DFT results

compound & symmetry & functional & result & measured \\
\hline
TiGeTe4 & Cmc21 & the study of doping limits (r2SCAN+rVV10, against HSE06's band edges) & p-type doping limit above the valence-band top -0.50 eV; n-type doping limit below the conduction-band bottom 0.07 eV & - \\
C$_4$Hf$_2$Sc$_3$Ti & P$\bar{3}$m1, No. 164 & LDA & shear modulus 95 GPa; Young's modulus 231 GPa & - \\
Ag$_{35}$Ba & P$\bar{6}$m2, No. 187 & r2SCAN & density 10.00 g/cm³; energy above competing phases 62 meV/atom; cohesive energy 2.81 eV/atom; states at Fermi level 0.27 per eV per atom & - \\
Be2GaGeSiN5 & C222 & r2SCAN & electronic permittivity by r2SCAN 4.75 & - \\
Mg2ScSbN4 & C2/c & r2SCAN+rVV10 & formation energy -0.99 eV per atom & - \\
Ca$_3$Li$_4$N$_6$Si$_2$ & C2/c, No. 15 & an estimate of Ce³⁺'s light (PBEsol ΔSCF and a learned potential's force constants) & estimated Stokes shift of Ce³⁺ 0.20 eV; estimated width of each of Ce³⁺'s two emission bands at 300 K 196 meV & - \\
F$_{18}$Ga$_3$K$_4$Li$_3$Tl$_2$ & R$\bar{3}$m, No. 166 & r2SCAN & shear modulus 26 GPa; Young's modulus 66 GPa & - \\
F$_2$O$_4$Y$_2$Zr & P$\bar{3}$m1, No. 164 & HSE06 & computed least direct gap 6.04 eV & - \\
Mg2Cr3N5 & R-3m & r2SCAN & largest atomic moment 2.13 μB; magnetisation 0.00 T; size of the spin polarisation at Fermi level 0.00 %; lead of parallel spins over the best other order -19 meV per magnetic atom & - \\
K$_2$RbSc$_9$Te$_{12}$ & P$\bar{3}$1m, No. 162 & r2SCAN+rVV10 & net magnetic moment 0.00 μB per atom & - \\
F$_4$W & Immm, No. 71 & r2SCAN+rVV10 & net magnetic moment 0.00 μB per atom & - \\
orthorhombic HfO$_3$Pb & Pbam, No. 55 & r2SCAN+rVV10 & bulk modulus 144 GPa & bulk modulus 142 GPa (orthorhombic perovskite) \\